Calculations on cubic Rb2S ((001) in-plane biaxial strain of -1.6%) with DFT (PBEsol) yield a K0 of 20 GPa.

Calculations on half-Heusler ScNiBi (#216) with PET-OMAD-S (machine-learned potential) yield a K0 of 93 GPa.

Calculations on PbTiO3 (P4mm) (+2% biaxial strain in the (001) plane) with DFT (PBEsol) yield an atomic volume of 12.5 Å³/atom. In the lab, unstrained PbTiO3 (P4mm) shows a volume of 12.66 Å³/atom (90 K, diffraction).

Calculations on cubic TiPdSn (#216) (using the HfPdSn cell parameters) with B3PW91 yield a calculated minimum direct energy gap of 2.044 eV.

Calculations on wurtzite AlN (under an applied pressure of 3 GPa) with DFT (PBEsol) yield a unit cell dimension a of 3.100 Å, a cell length c of 4.956 Å, a crystallographic density Dx of 3.301 g/cm3, a nearest-neighbor distance averaged over all atoms of 1.882 Å, a shortest Al nearest-neighbour distance of 1.882 Å and a largest Al–ligand distance in the first coordination shell of 1.895 Å. Experiment gives AlN (P63mc) at ambient pressure a = 3.112, c = 4.98 Å and a density of 3.3 g/cm³ (ceramic, AlN > 97%).

Calculations on Cu3Au-type LiAu3 with DFT (PBEsol) yield an atomic volume of 15.8 Å³/atom. In experiments on it, the volume is 15.68 Å³/atom (diffraction).

Calculations on orthorhombic BaGe (#63) (using the BaSi cell parameters) with DFT (PBE) yield an electronic density of states near the Fermi level (within about 0.2 eV) of 0.382 states/eV per atom.

Calculations on AlB2-type MgB2 (P6/mmm) (-1.6% uniaxial strain along [0001]) with r2SCAN meta-GGA yield an electronic density of states near the Fermi level (within about 0.2 eV) of 0.217 states/eV per atom, an average Fermi velocity of 8.813 10⁵ m/s, a Drude plasma energy ħω_p averaged over directions of 7.182 eV, a Drude plasma frequency for light polarized in the basal plane of 7.203 eV, a free-carrier plasma energy in the c direction of 7.140 eV and a direction-averaged ρλ of 9.196 10⁻¹⁶ Ω m². In the lab, MgB2 (P6/mmm) shows a plasma energy of 6.3 eV (roughly, along c, from the spectral weight below 1.7 eV, at room temperature, by ellipsometry and reflectivity, on a single crystal). In the lab, unstrained MgB2 (P6/mmm) shows a plasma energy of 6.3 eV (in the basal plane, 295 K, ellipsometry and reflectivity).

With DFT (PBEsol), we obtain for AuAg2Cd (P-3m1) (on the lattice of AuAg2In) a nearest-neighbor distance averaged over all atoms of 2.879 Å and a ⟨d⟩ from the Cd site to its 12 NNs of 2.969 Å.

With DFT (PBEsol), we obtain for tetragonal LaAgSb2 (#129) an atomic volume of 25.5 Å³/atom.

With DFT (PBEsol), we obtain for tetragonal Ca2ZnP2 (#139) a C11 of 92.55 GPa, a C12 of 31.83 GPa, a C13 of 9.27 GPa, a C33 of 114.2 GPa and a C44 of -2.71 GPa.

With rev-vdW-DF2, we obtain for Ge2STe (R3m) (-0.75% biaxial strain in the (0001) plane) an average electron effective mass of 0.35 m_0.

Calculations on pyrite-type RuS2 (Pa-3) with DFT (PBEsol) yield a shear modulus (VRH average) of 132.3 GPa, a VRH Young's modulus of 324.4 GPa, a C11 of 448.1 GPa, a C12 of 71.71 GPa and a C44 of 104.2 GPa.

With MACE-MPA-0 (machine-learned potential), we obtain for rhombohedral InAlO3 (#160) an atomic volume of 11.2 Å³/atom.

With DFT (PBEsol), we obtain for CdO (Fm-3m) an aggregate compressional wave velocity VP of 5.090 km s⁻¹, an isotropic aggregate VS of 2.451 km s⁻¹ and a Debye temperature from elastic constants of 348.5 K. Experiment gives CdO (Fm-3m) a Debye temperature of 415 K (cubic).

Calculations on tetragonal Sc2Al5Rh (#139) with DFT (PBEsol) yield a formation energy per atom of -0.57 eV per atom.

With PET-OMAD-S (machine-learned potential), we obtain for tetragonal LaNi2Si2 (#139) a C44 of 82.03 GPa, a Poisson's ratio (Voigt–Reuss–Hill average) of 0.289, an aggregate compressional wave velocity VP of 5.461 km s⁻¹, an isotropic aggregate VS of 2.976 km s⁻¹ and a Debye temperature from elastic constants of 393.6 K.

With DFT (PBEsol), we obtain for Na2O (Fm-3m) (remark: without LO-TO splitting) a highest-frequency Γ mode without LO–TO splitting of 281 cm-1.

Calculations on cubic BP (biaxially strained by +3% in the (001) plane, cell otherwise fixed) with GW (G₀W₀@PBE) yield a calculated minimum direct energy gap of 3.963 eV. Experiment gives BP (F-43m) a smallest direct gap of 4.25 eV (film, photo- and electroreflectance).

With DFT (PBEsol), we obtain for CsRb2I3 (P-3m1) a birefringence (ne − no) of 0.000.

With DFT (PBE), we obtain for perovskite Ti3AlC an electronic density of states near the Fermi level (within about 0.2 eV) of 0.608 states/eV per atom.

With DFT (PBE), we obtain for cubic AlAs ((110) in-plane biaxial strain of -0.75%) a strain-induced change in total energy of 1.229 meV per atom and an average in-plane normal stress (+ tensile, − compressive) of -1.086 GPa.

With DFT-LDA, we obtain for ScAgSe2 (P-3m1) (-0.75% biaxial strain in the (0001) plane) a calculated bandgap energy of 0.29 eV.

Calculations on cubic Cu (#225) (under an applied pressure of 3 GPa) with DFT (PBE) yield an electronic density of states near the Fermi level (within about 0.2 eV) of 0.302 states/eV per atom and an average Fermi velocity of 10.92 10⁵ m/s.